Computed values

bct indium metal
functional: r2SCAN meta-GGA
cell parameter a: 3.174 Å
c lattice constant: 5.230 Å
observed: a = 4.598 Å (tetragonal, 298 K, face-centred cell)

CaGeO3 perovskite (Pnma)
functional: r2SCAN+D3
cell parameter a: 5.267 Å
unit cell dimension b: 7.426 Å
c lattice constant: 5.245 Å
observed: a = 5.27, b = 7.447, c = 5.261 Å (single crystal, 295 K, single-crystal X-ray diffraction, on the paper's own axes)